Simulation summary

HSE06@PBE run on Zr₂BiKO₆ (#123) finished: calculated smallest direct gap = 4.114 eV
PBE0@PBE run on HfSrC₃N₆ (#146), sheared by +1.5% between the [0001] and [1-100] axes finished: calculated smallest direct gap = 5.784 eV
DFT-PBEsol run on C40 WSi₂, (10-10) in-plane biaxial strain of +2.25%, no out-of-plane cell relaxation (remark: doubtful: the gap is so narrow that the bands may be crossed or inverted) finished: calculated smallest direct gap = 0.585 eV
DFT-PBEsol run on InNaO₂ (#166), +1% strain applied along the [11-20] axis finished: calculated smallest direct gap = 2.029 eV [measured: unstrained InNaO2 (rhombohedral delafossite, R-3m): band gap = 3.9 eV (powder, diffuse reflectance spectroscopy)]